Computed values

SnHgSeTe, 2D form, +0.75% in-plane biaxial strain
functional: GGA-PBEsol
remark: doubtful
valence band maximum below the vacuum level: 4.77 eV

BaCaMoWO8 (space group I-4)
functional: GGA-PBEsol
remark: doubtful
direction-averaged hole mass mh (harmonic mean): 2.553 mₑ

rhombohedral ordered AlP0.25As0.5Sb0.25 (space group R3m), uniaxial strain ε = -0.5% along [0001]
functional: r²SCAN
theoretical band-gap energy: 0.73 eV

monoclinic CuZn2CdO4 (space group Pm)
functional: GGA-PBE
remark: doubtful: the cell isn't fully relaxed
atomic volume: 13.4 Å3/atom

rhombohedral ZnGeN2 (space group R3m), uniaxial strain ε = -1% along [0001]
functional: GGA-PBEsol
total energy per atom referenced to zero strain: 1.078 meV/atom
stress along the uniaxial loading direction (positive for tension): -2.857 GPa

trigonal ordered Mg2Ge0.5Si0.5O4 (space group P3m1)
functional: GGA-PBEsol
formation enthalpy: -2.63 eV/atom

orthorhombic ordered SrZrS0.5Se2.5 (space group Amm2)
functional: GGA-PBE
cell length a: 6.373 Å
cell length b: 7.070 Å
lattice parameter c: 12.38 Å
theoretical density: 4.673 g cm⁻³
mean NN distance: 2.749 Å

delta-TaN (space group Fm-3m)
functional: rSCAN
N(E) within ~0.2 eV of EF: 0.355 states/eV per atom

hexagonal CaHgGeSb2 (space group P-6m2)
functional: r2SCAN+rVV10
N(E) within ~0.2 eV of EF: 0.554 states/eV per atom

SrCeO3 (space group P3m1)
functional: GGA-PBE
elastic stiffness constant C13: 62.06 GPa
elastic stiffness constant C33: 119.2 GPa
elastic stiffness constant C44: 49.57 GPa
polycrystalline Poisson's ratio ν (Hill average): 0.382
polycrystalline longitudinal elastic wave velocity vl: 4.803 km/s
polycrystalline transverse sound velocity: 2.098 km/s

berndtite (SnS2) (space group P-3m1), (0001)-plane biaxial strain: -0.5%
functional: LDA
lowest optical phonon frequency at Γ (imaginary shown as negative): 206.9 1/cm

GeSi6C7 (space group R3m)
functional: MACE-MPA-0 (machine-learned potential)
formation enthalpy: -0.17 eV/atom

rhombohedral InBNSb (space group R3m)
functional: HSE
theoretical band-gap energy: 0.00 eV

trigonal ordered AlAs0.5P0.5 (space group P3m1), P3m1-type order, 17% pairs of dissimilar atoms
functional: PBEsol0
theoretical band-gap energy: 2.53 eV

tetragonal ordered Ba1.5Sr0.5ZrNbO6 (space group I4mm)
functional: GGA-PBEsol
formation enthalpy: -3.14 eV/atom

rhombohedral ordered Ta1.5Nb1.5Pb (space group R32)
functional: GGA-PBEsol
formation enthalpy: 0.15 eV/atom

orthorhombic HFeSe2 (space group Pnnm)
functional: WC
magnetization M: 0.29 μB per atom

Ga3B3N4P2 (space group P3m1), at 6 GPa
functional: rev-vdW-DF2
volume strain εV: -9.466 %

orthorhombic BaCoSO (space group Cmcm), ferromagnetic (100) planes stacked antiferromagnetically
functional: GGA-PBE
theoretical band-gap energy: 0.00 eV
measured: BaCoSO (Cmcm): band gap 1.3 eV (single crystal, 295 K, optical conductivity from reflectance)

Ca2TiZrO6 (space group P4/mmm)
functional: SevenNet-l3i5 (machine-learned potential)
polycrystalline shear modulus in the Voigt-Reuss-Hill approximation: 86.85 GPa
isotropic Young's modulus in the Voigt–Reuss–Hill (VRH) scheme: 222.0 GPa
elastic stiffness constant C11: 278.3 GPa
elastic stiffness constant C12: 138.2 GPa
elastic stiffness constant C13: 85.25 GPa
elastic stiffness constant C33: 326.1 GPa

sphalerite (ZnS), +2.4% equibiaxial strain in (001), other strain components zero
functional: GGA-PBEsol
mean NN distance: 2.358 Å
d_min(S–first shell): 2.358 Å
longest S bond length in the first coordination shell: 2.358 Å

hexagonal MoP (space group P63/mmc), uniaxial strain ε = -3% along [1-100]
functional: GGA-PBEsol
atomic volume: 13.9 Å3/atom
measured: unstrained MoP (P-6m2): volume 14.35 Å³/atom (diffraction)

orthorhombic NaVFeF7 (space group Cmcm)
functional: PBE+U
largest single-site spin moment (m_max): 4.430 μ_B

monoclinic Li4Mg (space group C2/m), (001)-plane biaxial strain: -3%
functional: MACE-MPA-0 (machine-learned potential)
total energy per atom referenced to zero strain: 5.252 meV/atom
average in-plane normal stress (+ tensile, − compressive): -1.393 GPa